{"compound": "TaAs (tantalum monoarsenide)", "space_group": "#43", "method": "PET-OMAD-S (machine-learned potential)", "VRH shear modulus G [GPa]": 91.50, "VRH Young's modulus [GPa]": 234.5, "c11 [GPa]": 288.5, "c12 [GPa]": 156.4, "c13 [GPa]": 127.0, "c33 [GPa]": 231.9}
{"compound": "TiTaCu2", "space_group": "#47", "method": "DFT-PBEsol", "E_f [eV per atom]": 0.0}
{"compound": "TaMo3", "space_group": "#225", "method": "DFT-PBEsol", "bulk modulus B0 [GPa]": 265}
{"compound": "HfSiC2", "space_group": "P-4m2", "method": "DFT-r2SCAN", "remark": "doubtful", "E_f [eV per atom]": -0.1}
{"compound": "GaAl2N3", "space_group": "P3m1", "method": "PBEsol0", "calculated minimum direct energy gap [eV]": 5.011, "lab value": "GaAl2N3 (alloy, P63mc): band gap 4.87 eV (film, optical transmittance and reflectance)"}
{"compound": "LiGaAs", "space_group": "#194", "method": "DFT-PBEsol", "lowest optical-branch frequency at the BZ center (negative for an imaginary mode) [cm^-1]": 64.19}
{"compound": "B2 MgLa", "space_group": "Pm-3m", "system": "-1% uniaxial strain along [001]", "method": "DFT-PBE", "calculated energy gap [eV]": 0.0, "lab value": "unstrained MgLa (Pm-3m): band gap 0 eV (a metal, no gap)"}
{"compound": "wurtzite boron monophosphide", "space_group": "#186", "system": "+3% uniaxial strain along [0001], other dimensions held", "method": "WC", "calculated minimum direct energy gap [eV]": 2.617, "lab value": "BP (F-43m): smallest direct gap 4.25 eV (film, photo- and electroreflectance)"}
{"compound": "TiAu2Al", "space_group": "#225", "method": "WC", "N(E) within ~0.2 eV of EF [states/eV per atom]": 0.581}
{"compound": "Nb3VN4", "space_group": "#187", "method": "AM05", "N(E) within ~0.2 eV of EF [states/eV per atom]": 0.269}
{"compound": "In2AlAs2Sb", "space_group": "I-4m2", "method": "PET-MAD-S 1.6 (machine-learned potential)", "remark": "without LO-TO splitting", "top zone-centre optical mode [cm^-1]": 338}
{"compound": "AlBP2", "space_group": "#115", "method": "DFT-r2SCAN", "me* [m0]": 0.45}
{"compound": "CsK2P", "space_group": "Fm-3m", "method": "WC", "remark": "without LO-TO splitting", "top zone-centre optical mode [cm^-1]": 123}
{"compound": "In2NP", "space_group": "#115", "method": "DFT-PBEsol", "c44 [GPa]": 43.93, "Poisson's ratio (Voigt–Reuss–Hill average)": 0.328, "Vickers hardness HV from an empirical formula [GPa]": 5.360, "polycrystalline longitudinal elastic wave velocity vl [km s⁻¹]": 4.933, "transverse sound velocity vt of the polycrystalline aggregate [km s⁻¹]": 2.497, "elastic-constant Debye temperature TD [K]": 306.9}
{"compound": "rock-salt CaSe", "space_group": "Fm-3m", "method": "DFT-PBEsol", "direction-averaged hole mass mh (harmonic mean) [m0]": 0.374, "VRH shear modulus G [GPa]": 34.87, "VRH Young's modulus [GPa]": 85.58, "c11 [GPa]": 118.9, "c12 [GPa]": 18.98}
{"compound": "Ba2CuO2Cl", "space_group": "R-3m", "system": "+1% uniaxial strain along [0001]", "method": "DFT-PBEsol", "volume [Å3/atom]": 24, "lab value": "unstrained Ba2CuO2Cl (R-3m): volume 24.99 Å³/atom (diffraction)"}
{"compound": "MgZnO2", "space_group": "R3m", "method": "HSE06@PBE", "calculated energy gap [eV]": 3.5, "lab value": "MgZnO2 (alloy, P63mc): band gap 4.5 eV (film)"}
{"compound": "zinc-blende ZnSe", "space_group": "F-43m", "system": "at 1 GPa", "method": "GW (G₀W₀@PBE)", "calculated minimum direct energy gap [eV]": 2.462, "lab value": "ZnSe (zincblende, F-43m) at ambient pressure: band gap 2.7 eV (298 K)"}
{"compound": "B1 magnesium monosulfide", "system": "+3% uniaxial strain along [110], other dimensions held", "method": "SevenNet-0 (machine-learned potential)", "elastic strain energy [meV per atom]": 5.795, "uniaxial stress (tension positive) [GPa]": 3.395}
{"compound": "TiNiSi", "space_group": "F-43m", "method": "DFT-PBEsol", "remark": "doubtful", "static εr": 28}
{"compound": "TiSb2 (titanium diantimonide)", "space_group": "#140", "system": "+1.5% biaxial strain in the (001) plane", "method": "rev-vdW-DF2", "volume [Å3/atom]": 22, "lab value": "unstrained TiSb2 (I4/mcm): volume 21.51 Å³/atom (293 K, diffraction)"}
{"compound": "SrCd", "space_group": "Pm-3m", "system": "+2.25% shear strain between [001] and [110]", "method": "DFT-PBEsol", "intrinsic resistivity at 300 K [uOhm cm]": 20}
{"compound": "LiLuO2", "space_group": "I41/amd", "method": "DFT-PBEsol", "c33 [GPa]": 87.28, "c44 [GPa]": 71.81, "Poisson's ratio (Voigt–Reuss–Hill average)": 0.256, "polycrystalline longitudinal elastic wave velocity vl [km s⁻¹]": 5.072, "transverse sound velocity vt of the polycrystalline aggregate [km s⁻¹]": 2.904, "elastic-constant Debye temperature TD [K]": 422.6}
{"compound": "WC-type niobium(III) nitride", "system": "-1% biaxial strain in the (11-20) plane", "method": "PET-OMAD-S (machine-learned potential)", "volume [Å3/atom]": 11, "lab value": "unstrained NbN (P-6m2): volume 10.44 Å³/atom (diffraction)"}